Computed values

At the PBE level, hcp Y (P63/mmc) (+1.5% equibiaxial strain in (0001)) shows a cell volume per atom of 33.5 Å3/atom. In the lab, unstrained Y (P63/mmc) shows a volume of 33.01 Å³/atom (diffraction).

At the r2SCAN level, fcc Pt (-0.8% uniaxial strain parallel to [110]) shows a cell volume per atom of 15.3 Å3/atom. When unstrained Pt (Fm-3m) is measured, the volume is 15.08 Å³/atom (diffraction).

According to PET-OMAD-S (machine-learned potential), AlBN2 (P-4m2) has a cell volume per atom of 8.1 Å3/atom.

According to PET-MAD-S 1.6 (machine-learned potential), GeSiC2 (P-4m2) (-1% uniaxial strain along [001]) has a cell volume per atom of 11.1 Å3/atom.

According to PBEsol, WSiC2 (P-4m2) has a cell volume per atom of 11.7 Å3/atom.

According to PBE, corundum-type Ga2O3 has a cell volume per atom of 10.3 Å3/atom. In experiments on Ga2O3 (C2/m), the volume is 10.44 Å³/atom (273 K, diffraction).

According to WC, Pb2HgTe3 (P-3m1) has a cell volume per atom of 31.5 Å3/atom.

At the r²SCAN+rVV10 level, Mg2Si (Fm-3m) (-3% uniaxial strain along [001]) shows a cell volume per atom of 20.6 Å3/atom. Measurements on unstrained Mg2Si (Fm-3m) find a volume of 21.22 Å³/atom (diffraction).

At the PET-OMAD-S (machine-learned potential) level, Al3InP4 (P-43m) shows a cell volume per atom of 21.6 Å3/atom.

At the rSCAN level, YNiSb (F-43m) (at 2 GPa) shows a cell volume per atom of 20.6 Å3/atom. Experimentally, YNiSb (F-43m) at ambient pressure has a volume of 20.96 Å³/atom (diffraction).

At the r2SCAN level, cubic LaH2 shows a cell volume per atom of 15.2 Å3/atom. When it is measured, the volume is 15.00 Å³/atom (diffraction).

According to PBEsol, CaB6 (Pm-3m) has a cell volume per atom of 10.1 Å3/atom. As measured, it has a volume of 10.21 Å³/atom (diffraction).

At the PBEsol level, AlB2-type ScB2 (P6/mmm) shows a cell volume per atom of 9.8 Å3/atom. Experimentally, ScB2 (P6/mmm) has a volume of 10.08 Å³/atom (diffraction).

At the r2SCAN level, ZrWSi (P3m1) shows a cell volume per atom of 18.2 Å3/atom.

At the PET-OMat-S (machine-learned potential) level, rock-salt PbSe (+3% uniaxial strain parallel to [001]) shows a cell volume per atom of 30.7 Å3/atom. As measured, unstrained PbSe (Fm-3m) has a volume of 28.45 Å³/atom (120 K, diffraction).

At the PBEsol level, HfScN2 (P4/mmm) shows a cell volume per atom of 11.2 Å3/atom.

At the r2SCAN level, NaCl-type LaS (-2% equibiaxial strain in (001)) shows a cell volume per atom of 24.6 Å3/atom. In experiments on unstrained LaS (Fm-3m), the volume is 25.08 Å³/atom (diffraction).

At the revTPSS level, B2NAs (P-4m2) shows a cell volume per atom of 9.5 Å3/atom.

At the optB88-vdW level, dolomite CaMgC2O6 (R-3) shows a cell volume per atom of 10.9 Å3/atom. Experimentally, it has a volume of 10.67 Å³/atom (297 K, diffraction).

According to LDA, zinc-blende CdTe (F-43m) (at 2 GPa) has a cell volume per atom of 31.8 Å3/atom. When CdTe (F-43m) at ambient pressure is measured, the volume is 34.01 Å³/atom (diffraction).

At the PET-OMat-S (machine-learned potential) level, B3 ZnO (+3% equibiaxial strain in (111)) shows a cell volume per atom of 12.9 Å3/atom. When unstrained ZnO (P63mc) is measured, the volume is 11.90 Å³/atom (298 K, diffraction).

At the PET-OMat-S (machine-learned potential) level, AgSb (P3m1) (remark: doubtful: it relaxed to a cell whose proportions differ from the given one's by over 8%) shows a cell volume per atom of 24.7 Å3/atom.

According to PET-OMat-S (machine-learned potential), Mo3Ag (Pm-3n) has a cell volume per atom of 16.0 Å3/atom.

At the PBEsol level, HgZnSe2 (R3m) shows a cell volume per atom of 25.6 Å3/atom.

At the PBEsol level, CoAl3 (P4/mmm) shows a cell volume per atom of 13.9 Å3/atom.

According to r2SCAN, Si4GeC3 (P-43m) has a cell volume per atom of 12.6 Å3/atom.

According to LDA, rock-salt ScN (Fm-3m) (+1.6% uniaxial strain parallel to [110]) has a cell volume per atom of 11.0 Å3/atom. In experiments on unstrained ScN (Fm-3m), the volume is 11.46 Å³/atom (diffraction).

At the PBEsol+D3 level, CaC2-I (I4/mmm) (-3% uniaxial strain parallel to [110]) shows a cell volume per atom of 15.0 Å3/atom. Experimentally, unstrained CaC2 (P-1) has a volume of 16.32 Å³/atom (diffraction).

According to AM05, GaBNP (P3m1) has a cell volume per atom of 11.7 Å3/atom.

At the PBE level, cubic Li3Sb shows a cell volume per atom of 17.6 Å3/atom. Measurements on Li3Sb (Fm-3m) find a volume of 17.75 Å³/atom (diffraction).

According to PET-OMAD-S (machine-learned potential), ilmenite MgTiO3 (under 2.5 GPa pressure) has a cell volume per atom of 10.0 Å3/atom. As measured, MgTiO3 (R-3) at ambient pressure has a volume of 10.25 Å³/atom (diffraction).

At the PBEsol level, NiOsAl2 (P4/mmm) shows a cell volume per atom of 12.7 Å3/atom.